Computed values

compound, space group, case, method, remark, result, observed
tetragonal SnS2 (stannic sulfide), "I-42d, #122", -, DFT (LDA), -, computed energy band gap 1.37 eV, "SnS2 (P-3m1): band gap 2.14 eV (300 K, optical absorption)"
alpha-MnS, Fm-3m, at 6 GPa, DFT (LDA), not the ground state; without LO-TO splitting, ω_max(Γ) 315 cm^-1, "MnS (rock salt, Fm-3m) at ambient pressure: highest zone-centre phonon 185 cm⁻¹ (infrared reflectance)"
Al3P2As, P3m1, +1.5% uniaxial strain along [0001], PBE0, -, computed direct band gap 3.995 eV, -
monoclinic Sn4Pb2SSe5, "Cm, #8", -1.5% uniaxial strain along [001], MACE-MPA-0 (machine-learned potential), -, average volume per atom 28.0 Å3/atom, -
rhombohedral MgGeO3 (magnesium metagermanate), "R32, #155", on the lattice of MgSnO3, MACE-MPA-0+D3(BJ) (machine-learned potential), -, lowest zone-center optical phonon frequency (negative if imaginary) 141.3 cm^-1, -
GeTiO4, Cmmm, -, DFT-PBEsol, -, lowest zone-center optical phonon frequency (negative if imaginary) 111.1 cm^-1, -
orthorhombic InI (indium monoiodide), "Cmcm, #63", -, DFT (LDA), -, average volume per atom 33.6 Å3/atom, volume 37.35 Å³/atom (diffraction)
rhombohedral BiFeSc2O6, "R3, #146", -, DFT-PBE, -, formation energy from the elements -2.30 eV atom⁻¹, -